Compound & Symmetry & System & Functional & Remark & Theoretical bandgap [eV] & experiment \\
\hline
D019 Ti$_3$In & P6$_3$/mmc & - & PBEsol+DMFT & - & 0.0 & - \\
B5AlP5As & P3m1 & -1.5% uniaxial strain along [11-20] & vdW-DF-cx & - & 0.0 & - \\
δ-tantalum nitride & Fm$\bar{3}$m & at 7.5 GPa & OFR2 & - & 0.0 & TaN (NaCl type, Fm-3m) at ambient pressure: band gap = 0 eV (a metal, no gap) \\
NaCl-type neptunium bismuthide & - & - & r2SCAN meta-GGA & - & 0.0 & - \\
O'3-sodium nickel oxide & C2/m & +1.5% biaxial strain in the (001) plane & HSE03 & - & 1.6 & - \\
monoclinic C$_{10}$H$_6$Ga$_2$F$_4$N$_4$ & C2/m & -1.5% uniaxial strain along [001] & HISS & - & 5.4 & - \\
orthorhombic barium magnesium fluoride & Cmcm & - & LDA (VWN) & - & 7.0 & BaMgF4 (Cmc21): optical gap = 9.5 eV (absorption onset from transmission and excitation spectra) \\
rhombohedral Ag$_3$GeF$_7$ & R3m & +1.5% uniaxial strain along [11-20] & HSE06 hybrid DFT & - & 2.6 & - \\
hexagonal Ta$_3$RhFe$_2$Al$_3$ & P$\bar{6}$2m & on the lattice of Hf3RhFe2Al3 & r2SCAN+rVV10 & - & 0.0 & - \\
tetragonal In$_2$Sb$_4$O$_8$BrCl & I4/mmm & - & GW (G₀W₀@HSE06) & - & 2.3 & - \\
Ba2CdS3 & Pnma & - & GW (G₀W₀@r2SCAN) & - & 3.3 & - \\
AlNbO4 & P21212 & -1% biaxial strain in the (100) plane & HSE06 hybrid DFT & - & 3.8 & - \\
C18H4F4N4S4 & P-1 & at 4.5 GPa & rVV10 & doubtful: the cell isn't fully relaxed & 0.8 & - \\
monoclinic lanthanum zirconate & C2/m & - & MN12-SX & - & 5.1 & - \\
zinc metasilicate ilmenite & - & +3.6% uniaxial strain along [0001] & HSE06 hybrid DFT & - & 5.5 & - \\
Ta2W3Ti2 & R-3m & - & HISS & - & 0.0 & - \\
C10H10AuN2S8 & P-1 & - & B3PW91 & - & 0.8 & - \\
rhombohedral ScInGaTiO$_6$ & R3 & - & DFT-LDA & - & 0.0 & - \\
trigonal BaZn$_2$As$_2$ & P$\bar{3}$m1 & -2% biaxial strain in the (0001) plane & HSE06 hybrid DFT & - & 0.7 & unstrained BaZn2As2 (tetragonal ThCr2Si2-type (beta), I4/mmm): band gap = 0.23 eV (ceramic, four-probe dc conductivity) \\
rhombohedral Mg$_4$Zn$_3$O$_7$ & R$\bar{3}$m & - & DFT (PBEsol) & - & 2.3 & - \\
CsCl-type MnRh & - & spins 120° spiral & HSE06 hybrid DFT & - & 0.0 & - \\
TaNbO & P4mm & - & HSE06+D3(BJ) & - & 0.0 & - \\
cubic Ba$_2$GaNbO$_6$ & Fm$\bar{3}$m & - & DD-RSH-CAM & - & 5.9 & - \\
rhombohedral BaMgAgGa & R3m & +3.6% uniaxial strain along [0001], other dimensions held & r2SCAN meta-GGA & - & 0.0 & - \\
AlBSb2 & R3m & - & HSE06 hybrid DFT & doubtful & 0.4 & - \\
monoclinic C$_2$As$_2$F$_{12}$N$_2$Te$_4$ & P2$_1$/c & - & HISS & - & 2.1 & - \\
rhombohedral Pb$_5$Sn$_2$Se$_2$Te$_5$ & R3m & - & HSE06 hybrid DFT & - & 0.7 & - \\
orthorhombic VCrB$_2$ & Amm2 & - & SCAN+rVV10 & - & 0.0 & - \\
orthorhombic Ca$_3$LuNP$_2$ & Immm & - & HSE06 hybrid DFT & - & 1.2 & - \\
InSb3S3Te3 & Pm & - & GW (G₀W₀@r2SCAN) & - & 0.4 & - \\
monoclinic C$_3$H$_6$MoN$_2$O$_6$ & P2$_1$/m & at 1.5 GPa & DD-RSH-CAM & - & 5.7 & - \\
monoclinic Pd$_6$PbSb & C2/m & P4/mmm order & TM & - & 0.0 & - \\